{"compound": "fluorite-type CrO2", "method": "DFT-PBEsol", "atomic volume [Å3/atom]": 8.4, "measured": "CrO2 (P42/mnm): volume 9.50 Å³/atom (diffraction)"}
{"compound": "trigonal AlSiP", "space_group": "P3m1, trigonal", "system": "-1.5% isotropic strain within the (0001) plane", "method": "PET-MAD-S 1.6+D3(BJ) (machine-learned potential)", "atomic volume [Å3/atom]": 19.8}
{"compound": "trigonal SrMgIn2Zn2", "space_group": "P-3m1, trigonal", "method": "PET-OMAD-S (machine-learned potential)", "atomic volume [Å3/atom]": 23.0}
{"compound": "tetragonal KLi2SeCl", "space_group": "I4mm, tetragonal", "method": "vdW-DF2", "atomic volume [Å3/atom]": 24.2}
{"compound": "Ba2RuZnN", "space_group": "P4/mmm", "method": "MS0", "atomic volume [Å3/atom]": 25.2}
{"compound": "wurtzite MgTe", "system": "-2% uniaxial strain parallel to [11-20]", "method": "DFT (r2SCAN)", "atomic volume [Å3/atom]": 33.6, "measured": "unstrained MgTe (P63mc): volume 33.00 Å³/atom (diffraction)"}
{"compound": "hexagonal Te2Se", "space_group": "P6_3mc, hexagonal", "system": "external pressure of 3 GPa", "method": "DFT (LDA)", "atomic volume [Å3/atom]": 27.3}
{"compound": "monoclinic Zn5Ag3Al4", "space_group": "Cm, monoclinic", "method": "SevenNet-l3i5 (machine-learned potential)", "atomic volume [Å3/atom]": 16.4}